Simulation summary

[DFT (LDA)] Al2RhTi (I4/mmm), on the lattice of TiCoAl2: N(E) within ~0.2 eV of EF = 0.912 states/eV per atom, average Fermi velocity = 2.170 10⁵ m/s, spin polarization near the Fermi level = 58.78 %, maximum atom-resolved spin moment = 0.930 μB
[PBE+D3(BJ)] ordered WS0.5Se1.5 (Pmn2_1), -2.25% biaxial strain in the (001) plane (remark: doubtful): static k value = 13.0
[DFT (PBEsol)] Al2NbNi (I-4m2), +3% biaxial strain in the (001) plane, other dimensions held: N(E) within ~0.2 eV of EF = 0.877 states/eV per atom, strain energy per atom = 26.41 meV atom⁻¹, avg. in-plane stress (+ = tension) = 9.137 GPa
[DFT (PBE)] Cd2Se3Sn (I4/mmm): mean atomic volume = 24.9 Å³/atom
[SevenNet-l3i5+D3(BJ) (machine-learned potential)] tetragonal BaTiO3 (P4mm): relative energy vs. the C2221 polymorph = -5.00 meV atom⁻¹
[GFN1-xTB (tight binding)] ordered InP0.6As0.4 (R3m), +0.5% uniaxial strain along [0001]: mean atomic volume = 27.2 Å³/atom
[DFT (r2SCAN)] AsBrSn (P3m1) (remark: doubtful: it includes the strain energy of another functional's geometry): formation energy = -0.28 eV/atom
[DFT (LDA)] ordered Mg0.5Zn0.5GeO3 (R3) (remark: doubtful: it includes the strain energy of another functional's geometry): formation energy = -2.21 eV/atom
[rev-vdW-DF2] Li4Cl3Br (R-3m), at 2 GPa: calculated Eg^dir = 5.255 eV
[RPBE] O2PbSeTi (P4/mmm) (remark: doubtful: the gap is so narrow that the bands may be crossed or inverted): calculated Eg^dir = 0.195 eV
[DFT (PBEsol)] rocksalt baria, at 4 GPa: me* = 0.46 m₀ [observed: BaO (phase not stated) at ambient pressure: electron mass = 0.86 m_e (500 to 700 K, polaron, Hall mobility)]
[SevenNet-l3i5 (machine-learned potential)] AuNaO (P4/mmm): Voigt–Reuss–Hill shear modulus = 26.62 GPa, VRH Young's modulus = 68.38 GPa, second-order elastic constant C11 = 52.53 GPa, second-order elastic constant C12 = 28.81 GPa, second-order elastic constant C13 = 27.09 GPa, second-order elastic constant C33 = 320.0 GPa
[PBEsol0] GeCr2SiTe6 (R3), +2.25% shear strain between [1-100] and [11-20]: magnetic moment = 0.60 Bohr magnetons per atom
[DFT (r2SCAN)] AlAs5In5Sb (Pm): formation energy = -0.38 eV/atom
[AM05] CuGeInSe4 (I-4), +1% biaxial strain in the (001) plane: calculated band gap = 0.74 eV [observed: unstrained CuGeInSe4 (tetragonal): band gap = 1.23 eV]
[DFT (PBE)] Ba2O9PbTi3 (P4/mmm) (remark: doubtful): harmonic mean of the directional hole effective masses = 1.591 m₀
[DFT (PBE)] Mg2PbS5Sn2 (I4/mmm), +2% biaxial strain in the (001) plane: lattice strain perpendicular to the (001) planes = -0.738 %
[DFT (PBE)] palladium diphosphide (C2/c), +0.5% biaxial strain in the (001) plane: harmonic mean of the directional hole effective masses = 0.836 m₀
[DFT (PBE)] AlC2Ta3 MAX phase, +2.4% biaxial strain in the (10-10) plane: unit cell dimension c = 19.72 angstrom, volumetric mass density = 11.88 g/cm3, avg. NN distance rNN = 2.319 angstrom, min. Al–1NN distance = 2.931 angstrom, maximum first-shell Al–neighbour separation r_max = 3.175 angstrom, lattice strain perpendicular to the (10-10) planes = -1.247 % [observed: unstrained AlC2Ta3 (P63/mmc): a = 3.09, c = 19.135 Å (293 K, diffraction), density = 12.2 g/cm³ (theoretical density from lattice parameters)]
[MACE-MPA-0 (machine-learned potential)] Ca2ScNbO6 (Pmm2): mean atomic volume = 13.9 Å³/atom
[DFT (PBE)] As2BiO10Sb (P-1): harmonic mean of the directional hole effective masses = 2.511 m₀
[GFN1-xTB (tight binding)] Mo3ReS4Se4 (P3m1) (remark: doubtful: it relaxed to a cell whose proportions differ from the given one's by over 8%): mean atomic volume = 18.7 Å³/atom
[DFT (PBE)] manganous sulfide (P6_3/mmc), at 2.5 GPa: calculated band gap = 0.00 eV
[DFT (r2SCAN)] ordered PbHf0.5Ti0.5O3 (Fm-3m), +1.2% uniaxial strain along [110] (remark: doubtful): me* = 0.86 m₀